Simulation summary

compound, space group, system, method, remark, highest Γ-point phonon frequency [cm^-1], experiment
tetragonal NbRe2Ta3, "P4/mmm, tetragonal", -, r2SCAN meta-GGA, without LO-TO splitting, 239, -
MgHfZnGa, Pmmm, +1.5% biaxial strain in the (010) plane, DFT (PBEsol), without LO-TO splitting, 288, -
trigonal CN3NbTa3, "P3m1, trigonal", -, PET-OMat-S (machine-learned potential), without LO-TO splitting, 671, -
trigonal Ca2IP, "P-3m1, trigonal", -, PET-OMat-S (machine-learned potential), without LO-TO splitting, 256, -
NiAs-type ScTe, -, "+2% biaxial strain parallel to (11-20), zero out-of-plane strain", DFT (PBEsol), without LO-TO splitting, 211, -
tetragonal CoSiTi, "P4/nmm, tetragonal", at 10 gigapascals, SevenNet-l3i5 (machine-learned potential), without LO-TO splitting, 422, -
monoclinic InLuO3, "P21/m, monoclinic", -, r2SCAN+D3(BJ), without LO-TO splitting, 637, -
β-SiZr, "Cmcm, orthorhombic", -, DFT (PBEsol), without LO-TO splitting, 406, -
cubic AgAlScZn, "F-43m, cubic", keeping the ScCuZnAl lattice, r2SCAN meta-GGA, without LO-TO splitting, 292, -
rhombohedral HgInSbSe, "R3m, rhombohedral", -, DFT (PBEsol), without LO-TO splitting, 188, -
cubic CuPtRhTa, "F-43m, cubic", -, HISS, without LO-TO splitting, 201, -
monoclinic Ge3SiTiW, "C2, monoclinic", -, DFT (PBEsol), without LO-TO splitting, 353, -
hexagonal AsLaSb, "P-6m2, hexagonal", -, optB88-vdW, without LO-TO splitting, 112, -
L12 Pt3Zn, "Pm-3m, cubic", -, r2SCAN meta-GGA, without LO-TO splitting, 194, -
tetragonal AlCo2Fe8Sn, "I4/mmm, tetragonal", -, DFT (PBEsol), without LO-TO splitting, 327, -
cubic CaF6Si, "Fm-3m, cubic", -, SevenNet-0 (machine-learned potential), without LO-TO splitting, 682, -
rhombohedral AgInSe2, "R-3m, rhombohedral", -1.5% axial strain in the [1-100] direction, PET-OMAD-S (machine-learned potential), without LO-TO splitting, 161, "unstrained AgInSe2 (I-42d): highest zone-centre phonon = 219 cm⁻¹ (single crystal, polarised far-infrared reflectivity at room temperature)"
orthorhombic MgNb2O5, "Cmcm, orthorhombic", -, DFT (PBEsol), without LO-TO splitting, 921, -
CuInS2, R3m, -, DFT (PBEsol), without LO-TO splitting, 331, CuInS2 (I-42d): highest zone-centre phonon = 328 cm⁻¹ (infrared spectroscopy)
orthorhombic B5N3P2, "Imm2, orthorhombic", -, r2SCAN meta-GGA, without LO-TO splitting, 1075, -
tetragonal AsBa2, "I4/mmm, tetragonal", "+3% biaxial strain parallel to (100), zero out-of-plane strain", HSE03, without LO-TO splitting, 121, -
tetragonal CrFePt2, "I-4m2, tetragonal", -, HSE06 hybrid DFT, without LO-TO splitting, 230, -
hexagonal GeIrTi, "P-6m2, hexagonal", -1.5% axial strain in the [0001] direction, r2SCAN meta-GGA, without LO-TO splitting, 260, -
cubic Cs2F6PRb, "Fm-3m, cubic", keeping the Cs2RbAsF6 lattice, DFT (PBEsol), without LO-TO splitting, 453, -
orthorhombic CoIrNbRu, "Pmmm, orthorhombic", ε_biax = +1.6% in the (001) plane, MACE-MPA-0 (machine-learned potential), without LO-TO splitting, 189, -
cubic H6MgRbRh, "F-43m, cubic", -, MACE-MPA-0 (machine-learned potential), without LO-TO splitting, 1878, -
La2PdSi3, Pmm2, "+3% biaxial strain in the (001) plane, other dimensions held", r2SCAN meta-GGA, without LO-TO splitting, 371, -
rhombohedral Br2HK, "R-3m, rhombohedral", keeping the KHCl2 lattice, vdW-DF2, without LO-TO splitting, 1059, -
rhombohedral Cr2Ti3, "R-3m, rhombohedral", keeping the Ti3Mo2 lattice, HSE06 hybrid DFT, without LO-TO splitting, 291, -
PbTe, P63/mmc, +1.6% uniaxial strain along [11-20], GAM, without LO-TO splitting, 94, "unstrained PbTe (rock salt, Fm-3m): highest zone-centre phonon = 18 cm⁻¹ (5 K, optical spectroscopy)"
trigonal Al2LaSi2, "P-3m1, trigonal", -, DFT (PBEsol), without LO-TO splitting, 371, -
orthorhombic InN2Y, "Pmn21, orthorhombic", -, DFT (PBEsol), without LO-TO splitting, 569, -